{"compound": "Sc2O2Se", "space_group": "#139", "method": "HSE06", "calculated Eg (direct) [eV]": 3.166}
{"compound": "wurtzite CdSe", "space_group": "#186", "system": "ε_[0001] = +2%, uniaxial", "method": "PET-OMAD-S+D3(BJ) (machine-learned potential)", "average volume per atom [A^3/atom]": 27.4, "experimental value": "unstrained CdSe (P63mc): volume 28.05 Å³/atom (diffraction)"}
{"compound": "NbCd", "space_group": "#51", "system": "under biaxial strain of +1% in the (001) plane", "method": "LDA", "calculated band gap Eg [eV]": 0.00}
{"compound": "BaFCl", "space_group": "P4/nmm", "system": "-0.5% biaxial strain in the (100) plane", "method": "PBEsol", "harmonic mean of the directional hole effective masses [mₑ]": 1.383, "E_strain [meV/atom]": 0.422, "half-trace of the in-plane stress tensor (compression negative) [GPa]": -0.428}